Calculated properties

GeN₄SiZn₂ (space group #7) by HSE06@PBE → calculated min. direct gap 4.113 eV
cadmium dibromide, 2D sheet, -0.75% biaxial strain in its plane by HSE06 → calculated min. direct gap 4.228 eV
Al₂HfO₆Pb (space group #121) by PBE → calculated min. direct gap 3.357 eV
CdI2-type MgI2 (space group P-3m1), +1.12% shear strain between [1-100] and [11-20] by HSE06@PBE → calculated min. direct gap 4.738 eV
titanium(IV) oxide (space group #137) by GW (G0W0@PBE) → calculated min. direct gap 3.951 eV [experiment: TiO2 (anatase, I41/amd): smallest direct gap = 3.98 eV (experiment quoted from earlier work)]
Ba2SnZrO6 (space group P4/mmm) by HSE06@PBE → calculated min. direct gap 4.285 eV [experiment: BaZr0.5Sn0.5O3 (alloy, Pm-3m): band gap = 4.2 eV (UV-vis diffuse reflectance at room temperature)]
KO₃RbSn₂ (space group #166) by LDA (VWN) → calculated min. direct gap 0.927 eV
B6N5P (space group P-62m), at 4.5 GPa by HSE06@PBE → calculated min. direct gap 1.305 eV
MgCdSSe (space group R3m) by PBE → calculated min. direct gap 1.873 eV
O₁₀P₄SbTa (space group #7), -1% biaxial strain in the (010) plane by r²SCAN+D3(BJ)-ATM → calculated min. direct gap 1.837 eV
KO₆ScSn₂ (space group #38) by r2SCAN → calculated min. direct gap 2.921 eV
HfTi2GeO8 (space group Imm2) by HSE06 → calculated min. direct gap 3.053 eV
PdPtSe₄ (space group #14), +2% uniaxial strain along [001], other dimensions held by HSEsol → calculated min. direct gap 1.286 eV
ordered Mg₀.₅Zn₀.₅O (space group #156) by GW (G0W0@PBE) → calculated min. direct gap 3.585 eV [experiment: Mg0.5Zn0.5O (alloy, P63mc): band gap = 4.5 eV (film)]
O₆Sr₂TiZr (space group #25), on the lattice of Ba2ZrTiO6 by HSE06 → calculated min. direct gap 4.295 eV
InN₇Sc₆ (space group #71), at 12 GPa by PBEsol → calculated min. direct gap 0.328 eV
Al₂GaP₂Sb (space group #44), on the lattice of GaAl2P2As by r2SCAN → calculated min. direct gap 1.046 eV
silicon(IV) oxide (space group #15) by PBE+D3 → calculated min. direct gap 6.071 eV [experiment: SiO2 (P42/mnm): optical gap = 8.75 eV (single crystal, 290 K, optical absorption threshold)]
AsBiO₄S₄Ta₂, 2D sheet by HSE06 → calculated min. direct gap 3.200 eV
B₃In₄P₇ (space group #8) by PBE → calculated min. direct gap 0.165 eV
TiSiO4 (space group F222) by PBEsol → calculated min. direct gap 3.719 eV
ordered Sn₀.₂₅Si₀.₇₅C (space group #38), +0.8% uniaxial strain along [100] by PBEsol → calculated min. direct gap 1.293 eV
ordered Ga₁.₅Al₀.₅O₃ (space group #146), -3% biaxial strain in the (0001) plane by HSE06@PBE → calculated min. direct gap 5.192 eV [experiment: Ga1.5Al0.5O3 (alloy, monoclinic beta, C2/m): band gap = 5.15 eV (film, XPS energy loss onset)]
N₈Si₅Zr (space group #82) by HSE06@PBE → calculated min. direct gap 4.788 eV
MgZnSn2O6 (space group R3), at 8 GPa by HSE06@PBE → calculated min. direct gap 4.161 eV
Al₃AsP₂ (space group #156), on the lattice of Ga3P2As by GW (G0W0@PBE) → calculated min. direct gap 3.204 eV
AlGaSe₃ (space group #8) by PBEsol → calculated min. direct gap 0.926 eV
wurtzite ZnO (space group P63mc), +0.75% biaxial strain in the (0001) plane by HSE06@PBE → calculated min. direct gap 2.582 eV [experiment: unstrained ZnO (P63mc): band gap = 3.3 eV (298 K)]
ordered CuBr₀.₅I₀.₅ (space group #26) by HSEsol → calculated min. direct gap 2.219 eV
AlB7P8 (space group Pmm2) by r2SCAN → calculated min. direct gap 0.798 eV
Ba₂LaNbO₆ (space group #12) by AM05 → calculated min. direct gap 3.186 eV
tetragonal SiS2 (space group I-42d), +1.5% biaxial strain in the (001) plane by GW (G0W0@PBE) → calculated min. direct gap 4.225 eV